According to RPA@r²SCAN, NbFeP (niobium iron phosphide) in F-43m, #216 has a ΔHf of -0.63 eV/atom.
According to LDA, Pb3Sn3Si4Ge2 in Cm, #8 has a bulk modulus of 57 GPa.
At the PBEsol level, ordered Cd0.6Zn0.4Te in I-4m2, #119 shows a calculated minimum direct energy gap of 0.781 eV. Measurements on Cd0.6Zn0.4Te (alloy, F-43m) find a band gap of 1.84 eV (film, 4.5 K, exciton photoluminescence plus binding energy).
According to BEEF-vdW, CaYB4 (calcium yttrium boride) in P6/mmm, #191 (remark: without LO-TO splitting) has a highest optical phonon frequency at Γ of 615 cm⁻¹.